First-principles data

Cs₂SnGeBr₆ (No. 11) / HSE06 / calculated band gap: 4.0 eV; vs experimental value: Cs2SnGeBr6 (alloy, Pm-3m): band gap 1.9 eV (diffuse reflectance)
NaLiS (Pnma) / HSE06 / calculated least direct gap: 4.41 eV
Li₅Ga₄ (No. 164) / r²SCAN / density: 3.91 g/cm³ / energy above competing phases: -8 meV/atom / cohesive energy: 2.50 eV/atom / states at Fermi level: 0.13 per eV per atom; vs experimental value: density 3.8 g/cm³ (trigonal, X-ray diffraction)
CsAuSe₂ (No. 127) / r²SCAN+rVV10 / formation energy: -0.7 eV/atom
KTaCl6 (R-3) / r²SCAN+rVV10 / calculated least direct gap: 3.27 eV
LiFe2P2 (I4/mmm) / GGA-PBE / volume: 13 Å³/atom
ZrF₄ (zirconium tetrafluoride) (No. 84) / r²SCAN / net magnetic moment: 0.0 μB/atom
K₂LiCoCl₆ (No. 164) / r²SCAN+rVV10 / density: 2.60 g/cm³ / energy above competing phases: -2 meV/atom / cohesive energy: 3.37 eV/atom